ordered Na₀.₅Li₀.₅VCl₃ in R3, no. 146; r²SCAN; largest atomic moment: 2.46 μB; magnetisation: 0.00 T; lead of parallel spins over the best other order: -12 meV per magnetic atom
U₃Rh₄Ge₄ in Immm, no. 71, temperature: 1600; PET-OMat; difference between the largest and the smallest expansion along the cell's axes, from 300 K to 1600 K, in dynamics under a universal potential: 12.4 10⁻⁶/K
KVWBr6 in P3; r²SCAN+U+rVV10; formation energy: -1.1 eV per atom
Ba₂ZrSnO₆ in Fm3̄m, no. 225; HSE06; computed band gap: 5.8 eV [expt.: BaZr0.5Sn0.5O3 (alloy, Pm-3m): band gap 4.2 eV (UV-vis diffuse reflectance at room temperature)]
GdScWO₆ in P2₁, no. 4; r²SCAN+U; formation energy: -3.2 eV per atom
(SF3)(SOF2)(SO3F) in P1; r²SCAN+D4; computed band gap: 4.2 eV
LuAuGe in F4̄3m, no. 216; HSE06; computed band gap: 0.3 eV
Mn₂Cu₃Al in P6₃/mmc, no. 194; r²SCAN; net magnetic moment: 0.0 μB per atom
gold(I) iodide in P4₂/ncm, no. 138; HSE06; formation energy: -0.1 eV per atom
ordered CuSe₀.₅S₁.₅ in Pm, no. 6; a search for other structures (r²SCAN+rVV10, from learned potentials' guesses); height above the crystal of the lowest other structure that a search finds: -1 meV per atom
aluminum phosphate in P2/c, no. 13; r²SCAN; bulk modulus: 282 GPa [expt.: AlPO4 (berlinite, P3121): bulk modulus 36 GPa (single crystal, isothermal, K' assumed 4, diamond anvil cell XRD)]
NaAg₂MnCl₆ in C2/m, no. 12; r²SCAN+U+rVV10; volume: 23 Å³ per atom
KMnCrF₆ in F4̄3m, no. 216; PBE; volume: 15 Å³ per atom
Sc₃BeZn₂Al₃ in C2/m, no. 12; r²SCAN; density: 3.93 g/cm³; cohesive energy: 3.70 eV/atom; states at Fermi level: 0.76 per eV per atom
KSrNbO₄ in P1̄, no. 2; HSE06; computed band gap: 5.9 eV
K6Po2Te in I4/mmm; r²SCAN+rVV10; density: 3.09 g/cm³; energy above competing phases: 4 meV/atom; cohesive energy: 2.55 eV/atom